HSE06 hybrid DFT predicts that Cu2O4Sc (space group I41/a, No. 88) has a volume per atom of 10 Å3/atom.
r2SCAN meta-GGA predicts that ZrMo2N3 (space group P-6m2) has a volume per atom of 11 Å3/atom.
GGA-PBEsol gives CdRh2Zr3 (space group Fmmm, No. 69) a volume per atom of 21 Å3/atom.
GGA-PBEsol predicts that InPt2Zr (space group Fm-3m, No. 225) has a volume per atom of 18 Å3/atom.
r2SCAN meta-GGA gives AgY2Zr2 (space group I4/mmm, No. 139) a volume per atom of 25 Å3/atom.
PET-OMat-S (machine-learned potential) gives AcN4PZn2 (space group I-42m, No. 121) a volume per atom of 13 Å3/atom.
rigid-ion Morse (force field) predicts that cubic O2Sn (space group Pa-3, No. 205) (+0.5% uniaxial strain parallel to [111]) has a volume per atom of 11 Å3/atom. Measurements on unstrained O2Sn (P42/mnm) find a volume of 11.91 Å³/atom (diffraction).
HISS predicts that GeO2 (space group Pna21) has a volume per atom of 16 Å3/atom. When GeO2 (P42/mnm) is measured, the volume is 9.20 Å³/atom (diffraction).
GFN1-xTB (tight binding) predicts that Sn5Ge2Si3 (space group R3m) (at 1 GPa) has a volume per atom of 27 Å3/atom.
GGA-PBEsol gives BCNa (space group P63/mmc, No. 194) (ε_biax = -1.5% in the (0001) plane) a volume per atom of 9 Å3/atom.
DFT-LDA predicts that Ba2H2Se (space group I4/mmm, No. 139) has a volume per atom of 23 Å3/atom.
TM predicts that Br4I2InMgTl (space group C2, No. 5) has a volume per atom of 35 Å3/atom.
GGA-PBEsol gives AlB4N5 (space group Imm2, No. 44) (ε_biax = +1% in the (001) plane) a volume per atom of 7 Å3/atom.
r2SCAN meta-GGA gives Ga2S3 (space group Imm2, No. 44) (ε_biax = +0.5% in the (001) plane) a volume per atom of 22 Å3/atom. When unstrained Ga2S3 (Cc) is measured, the volume is 21.34 Å³/atom (294 K, diffraction).
r2SCAN meta-GGA gives Ti2W (space group I4/mmm, No. 139) a volume per atom of 17 Å3/atom.
r²SCAN+D4 predicts that BaSrCa2O2Te2 (space group P3m1) (+3.6% biaxial strain in the (0001) plane) has a volume per atom of 30 Å3/atom.